| compound | space group | system | method | computed band gap [eV] | experiment |
|---|---|---|---|---|---|
| Hf1 N1 Zr1 | No. 31 | (100) surface, t_film = 6.6 Å | r2SCAN meta-GGA | 0.00 | - |
| wurtzite CdTe | No. 186 | - | PW91 | 0.57 | CdTe (P63mc): band gap = 1.47 eV (film, UV-Vis absorption) |
| ferroelectric LiNbO3 | R3c | (11-20) surface, 10.3 Å film | DFT (PBEsol) | 3.13 | bulk LiNbO3 (R3c): optical gap = 3.81 eV (optical absorption) |
| Ga1 In2 O6 Sc1 | No. 146 | - | SCAN | 2.96 | - |
| N4 Si3 | - | slab cut parallel to the (0001) plane, film thickness ~7 Å | DFT (PBEsol) | 1.92 | - |
| wurtzite CdS | No. 186 | (11-20) surface, t_film = 8.4 Å | HSE06@PBE | 2.69 | bulk CdS (P63mc): band gap = 2.58 eV (at 1.3 K) |
| La2OS2 | P21/c | - | DFT (PBE) | 2.34 | - |
| Ba1 Hf1 O6 Sr1 Zr1 | No. 82 | (100) surface, t_film = 11.7 Å | DFT (PBE) | 3.64 | - |